First-principles data

formula & symmetry & functional & result & measured \\
\hline
Co$_{2}$PdGe & Fm$\bar{3}$m, cubic & DFT (PBE) & mean density of states in a window of roughly ±0.2 eV centred on E$_{F}$ 1.062 states/eV per atom; average band velocity magnitude at E$_{F}$ 2.770 10⁵ m/s; DOS spin polarization near E$_{F}$ -57.63 %; highest spin magnetic moment among all atomic sites 1.357 Bohr magnetons & - \\
B1 magnesium sulfide & - & DFT (LDA) & atomic volume 17.3 A^3/atom & volume = 17.61 Å³/atom (diffraction) \\